First-principles data

## pyrite-type magnesium ditelluride (space group Pa3̄)
r²SCAN results
mean atomic volume: 30 Å³/atom
expt.: volume 28.89 Å³/atom (diffraction)

## lead tetrafluoride (space group I4₁/amd)
r2SCAN+rVV10 results
mean atomic volume: 13 Å³/atom
expt.: PbF4 (I4/mmm): volume 14.48 Å³/atom (diffraction)

## MgNa₂Cl₄ (space group Pbam)
r²SCAN results
mean atomic volume: 22 Å³/atom

## SnMnF₆ (space group R3̄)
r2SCAN+U results
mean atomic volume: 14 Å³/atom
expt.: volume 14.93 Å³/atom (diffraction)